DFT results

SevenNet-l3i5 (machine-learned potential) run on YTiNi4Ga2 intermetallic (P-6m2) finished: volume = 15.0 Å³/atom
PET-OMat-S (machine-learned potential) run on wolframite InTaO4 (P2/c), -1% biaxial strain in the (001) plane finished: volume = 12.4 Å³/atom [lab value: unstrained InTaO4 (P2/c): volume = 11.98 Å³/atom (diffraction)]
HSE06 hybrid DFT run on tetragonal zircon BiVO4 (I41/amd), +2.25% biaxial strain in the (001) plane finished: volume = 14.7 Å³/atom [lab value: unstrained BiVO4 (I41/amd): volume = 14.63 Å³/atom (diffraction)]
HSE06 hybrid DFT run on Be3N2 (P63/mmc), +1.2% biaxial strain in the (0001) plane finished: volume = 6.9 Å³/atom [lab value: unstrained Be3N2 (Ia-3): volume = 6.75 Å³/atom (diffraction)]